Computed values

When Na3GaGeO5 [Pna21] is calculated with r2SCANh, the calculated minimum direct energy gap is 4.38 eV, the crystal density is 3.61 g/cc and the energy above the lowest-energy combination of other phases is 5 meV atom⁻¹.
When monoclinic Te11Cl2 [#5] is calculated with HSE06, the calculated minimum direct energy gap is 1.19 eV.
When K5AuO2I2 [I4/mmm] is calculated with HSE06, the calculated minimum direct energy gap is 3.02 eV.
We ran HSE06 on tetragonal Cs2CuHgCl6 [#136] and found that its calculated minimum direct energy gap is 2.35 eV.
When RbAuCO3 [Fmmm] is calculated with HSE06+D3, the calculated minimum direct energy gap is 2.57 eV and the crystal density is 5.82 g/cc.
When rhombohedral ZnBe4S5 [#160] is calculated with HSE06, the calculated minimum direct energy gap is 4.73 eV and the crystal density is 2.82 g/cc.
When tetragonal Na2BeAs2 [#113] is calculated with HSEsol, the calculated minimum direct energy gap is 1.36 eV and the crystal density is 3.64 g/cc.
When Ag2SnTe3 [Cc] is calculated with HSE06, the calculated minimum direct energy gap is 0.48 eV, the crystal density is 5.86 g/cc and the energy above the lowest-energy combination of other phases is -22 meV atom⁻¹.
When orthorhombic LaHf4TaO12 [#44] is calculated with PBE, the calculated minimum direct energy gap is 1.76 eV.
We ran HSE06 on cubic cesium hexafluoroosmate(V) [#216] and found that its calculated minimum direct energy gap is 6.14 eV.
We ran HSE06 on tetragonal AgSbP2 [#122] and found that its calculated minimum direct energy gap is 0.29 eV.
When beta-SbO2 [C2/c] is calculated with r2SCAN+rVV10, the calculated minimum direct energy gap is 2.96 eV. In experiments on SbO2 (Pna21), the band gap is 3.26 eV (powder, UV-vis absorption at room temperature).
When monoclinic LiMnF4 [#12] is calculated with r2SCAN+rVV10, the calculated minimum direct energy gap is 1.81 eV.
We ran HSE06 on monoclinic Au3RhCl6 [#12] and found that its calculated minimum direct energy gap is 2.44 eV.
When SrY2Se4 [C2/m] is calculated with HSEsol, the calculated minimum direct energy gap is 2.64 eV, the crystal density is 4.62 g/cc and the energy above the lowest-energy combination of other phases is 16 meV atom⁻¹. In the lab, SrY2Se4 (CaFe2O4 type, Pnma) shows a density of 5 g/cm³ (X-ray density).
When monoclinic sodium metaborate [#14] is calculated with r2SCAN, the calculated minimum direct energy gap is 5.25 eV.